Calculated properties

According to r²SCAN, Zr substituting for Ca in CaFePN [P4/nmm] (1 in 8) has a cell parameter a of 3.645 Å, a c of 7.893 Å, an average bond length at the dopant site (5 nearest neighbors) of 2.309 Å and a change in average atomic volume of -1.552 %. According to r²SCAN, hexagonal Hf$_3$Zr$_2$Ge$_3$ [P6$_3$/mcm] has a cell parameter a of 8.008 Å and a c of 5.563 Å. At the r²SCAN level, orthorhombic GaO [Immm] shows a cell parameter a of 3.289 Å, a unit cell dimension b of 3.954 Å and a c of 8.229 Å. At the r²SCAN level, tetragonal CaCuPtGe$_2$ [I-4m2] shows a cell parameter a of 4.214 Å and a c of 10.21 Å. According to r²SCAN, ruthenium at the iron position (Ru$_{\mathrm{Fe}}$) in cubic Co$_2$FeAl [Fm-3m] (1 out of 8) has a cell parameter a of 5.683 Å, an average bond length at the dopant site (8 nearest neighbors) of 2.485 Å and a change in average atomic volume of 1.296 %. According to r²SCAN, orthorhombic Rh$_2$Sb [Pnma] has a cell parameter a of 5.795 Å, a unit cell dimension b of 4.175 Å and a c of 7.971 Å. In the lab, Rh2Sb (Pnma) shows a = 5.736, b = 4.181, c = 7.949 Å (diffraction, on the paper's own axes). At the r²SCAN level, orthorhombic RuAgCuO$_4$ [Imma] shows a cell parameter a of 5.612 Å, a unit cell dimension b of 6.010 Å and a c of 10.05 Å. At the r²SCAN level, trigonal Hf$_6$O [P-31m] shows a cell parameter a of 5.553 Å and a c of 5.099 Å. At the r²SCAN level, cubic MgTiAuAg [F-43m] shows a cell parameter a of 6.497 Å, a density of 9.129 g/cm3, a mean nearest-neighbour distance of 2.813 Å and a shortest interatomic distance d$_{min}$ of 2.813 Å. According to r²SCAN, CuAl2-type Ta$_2$Ni [I4/mcm] has a cell parameter a of 6.189 Å and a c of 4.842 Å. As measured, it has a = 6.216, c = 4.872 Å (diffraction). At the GGA-PBEsol level, rhombohedral PdRuF$_6$ [R-3] shows a cell parameter a of 5.023 Å, a c of 14.08 Å, a density of 5.206 g/cm3, a mean nearest-neighbour distance of 1.948 Å and a shortest interatomic distance d$_{min}$ of 1.921 Å. According to r²SCAN, orthorhombic Ba$_2$CuGeSi$_2$ [Fmmm] has a cell parameter a of 8.429 Å, a unit cell dimension b of 10.04 Å and a c of 14.59 Å. At the r²SCAN level, Zr substituting for Hf in Heusler HfNi2Al [Fm-3m] (1 in 8) shows a cell parameter a of 6.047 Å, an average bond length at the dopant site (8 nearest neighbors) of 2.635 Å and a change in average atomic volume of 0.262 %. At the GGA-PBEsol level, RhNi4 [I4/mmm] shows a cell parameter a of 2.531 Å, a c of 17.39 Å, a density of 10.07 g/cm3, a mean nearest-neighbour distance of 2.464 Å and a shortest interatomic distance d$_{min}$ of 2.440 Å. At the r²SCAN level, tantalum at the zirconium position (Ta$_{\mathrm{Zr}}$) (site 2 of 3) in tetragonal Zr$_5$Ti$_2$N$_7$ [I4/mmm] (4% Ta substitution) shows a cell parameter a of 3.183 Å, a c of 31.47 Å, an average bond length at the dopant site (6 nearest neighbors) of 2.229 Å and a change in average atomic volume of -0.431 %. According to r²SCAN, silicon at the indium position (Si$_{\mathrm{In}}$) in orthorhombic InGa$_2$Al$_3$As$_6$ [Pmm2] (1 out of 4) has a cell parameter a of 4.041 Å, a unit cell dimension b of 12.20 Å, a c of 5.716 Å, an average bond length at the dopant site (4 nearest neighbors) of 2.409 Å and a change in average atomic volume of -0.955 %. According to r²SCAN, tantalum at the titanium position (Ta$_{\mathrm{Ti}}$) in tetragonal TiCoPtAl [I-4m2] (1 out of 8) has a cell parameter a of 3.936 Å, a c of 7.054 Å, an average bond length at the dopant site (12 nearest neighbors) of 2.702 Å and a change in average atomic volume of 0.728 %. According to r²SCAN, As substituting for Ir in B2 IrAl [Pm-3m] (1 in 16) has a cell parameter a of 3.006 Å, an average bond length at the dopant site (8 nearest neighbors) of 2.651 Å and a change in average atomic volume of 1.284 %. At the HSE level, phosphorus at the oxygen position (P$_{\mathrm{O}}$) (site 2 of 2) in β-BeH$_2$O$_2$ (1 out of 16) shows a cell parameter a of 4.845 Å, a unit cell dimension b of 4.671 Å, a c of 7.223 Å, an average distance from the dopant site to its nearest neighbor of 1.406 Å and a change in average atomic volume of 11.25 %. At the r²SCAN level, As substituting for Si in V2WSi2 [P4/mbm] (1 in 12) shows a cell parameter a of 6.451 Å, a c of 3.232 Å, an average bond length at the dopant site (9 nearest neighbors) of 2.524 Å and a change in average atomic volume of 0.652 %. At the r²SCAN level, antimony at the magnesium position (Sb$_{\mathrm{Mg}}$) in tetragonal MgZn$_2$WN$_4$ [I-42m] (1 out of 5) shows a cell parameter a of 4.773 Å, a c of 8.891 Å, an average bond length at the dopant site (4 nearest neighbors) of 2.334 Å and a change in average atomic volume of 2.330 %. At the r²SCAN level, calcium at the molybdenum position (Ca$_{\mathrm{Mo}}$) in monoclinic MoAs$_2$ [C2/m] (8.33% Ca substitution) shows a cell parameter a of 9.170 Å, a unit cell dimension b of 3.351 Å, a c of 7.785 Å, an average bond length at the dopant site (11 nearest neighbors) of 2.921 Å and a change in average atomic volume of 2.536 %. According to r²SCAN, tetragonal Sr$_2$RuGaN [P4/mmm] has a cell parameter a of 5.374 Å and a c of 3.804 Å. At the r²SCAN level, lead at the indium position (Pb$_{\mathrm{In}}$) (next to 4 As) in tetragonal In$_5$NAs$_4$ [I-4] (1 out of 20) shows a cell parameter a of 9.301 Å, a c of 5.904 Å, an average bond length at the dopant site (4 nearest neighbors) of 2.742 Å and a change in average atomic volume of 0.945 %. At the r²SCAN level, sulfur at the nitrogen position (S$_{\mathrm{N}}$) in orthorhombic In$_4$NP$_3$ [Pmm2] (1 out of 4) shows a cell parameter a of 4.086 Å, a unit cell dimension b of 8.146 Å, a c of 5.683 Å, an average bond length at the dopant site (4 nearest neighbors) of 2.647 Å and a change in average atomic volume of 3.623 %. According to r²SCAN, palladium at the rhodium position (Pd$_{\mathrm{Rh}}$) in tetragonal RhPtCu$_6$ [P4/mmm] (1 out of 4) has a cell parameter a of 3.671 Å, a c of 7.331 Å, an average bond length at the dopant site (12 nearest neighbors) of 2.596 Å and a change in average atomic volume of 0.276 %. According to r²SCAN, beryllium at the aluminum position (Be$_{\mathrm{Al}}$) (site 2 of 2) in trigonal Ga$_2$AlAs$_3$ [P3m1] (1 out of 6) has a cell parameter a of 3.991 Å, a c of 19.50 Å, an average bond length at the dopant site (4 nearest neighbors) of 2.294 Å and a change in average atomic volume of -1.575 %. At the r²SCAN level, germanium at the indium position (Ge$_{\mathrm{In}}$) in orthorhombic ordered In$_{0.25}$Al$_{0.75}$P$_{0.75}$Sb$_{0.25}$ [Pmm2] (1 out of 4) shows a cell parameter a of 4.040 Å, a unit cell dimension b of 4.077 Å, a c of 11.42 Å, an average bond length at the dopant site (4 nearest neighbors) of 2.424 Å and a change in average atomic volume of -1.128 %. At the r²SCAN level, orthorhombic Hf$_2$WIrO$_8$ [Cmm2] shows a cell parameter a of 6.785 Å, a unit cell dimension b of 6.806 Å, a c of 6.150 Å, a density of 10.07 g/cm3, a mean nearest-neighbour distance of 2.001 Å and a shortest interatomic distance d$_{min}$ of 1.933 Å. According to HSE, bismuth at the copper position (Bi$_{\mathrm{Cu}}$) in wurtz-stannite Cu$_2$CdSiS$_4$ (25% Bi substitution) has a cell parameter a of 7.626 Å, a unit cell dimension b of 7.059 Å, a c of 6.252 Å, an average bond length at the dopant site (4 nearest neighbors) of 2.794 Å and a change in average atomic volume of 7.183 %. At the GGA-PBEsol level, triclinic Cd$_3$Hg$_3$Se$_2$Te$_4$ [P1] shows a cell parameter a of 4.392 Å, a unit cell dimension b of 7.647 Å and a c of 10.94 Å. At the HSE level, trigonal Ba$_2$SeH$_2$ [P-3m1] shows a cell parameter a of 4.586 Å, a c of 7.496 Å, a density of 4.326 g/cm3, a mean nearest-neighbour distance of 2.820 Å and a shortest interatomic distance d$_{min}$ of 2.706 Å.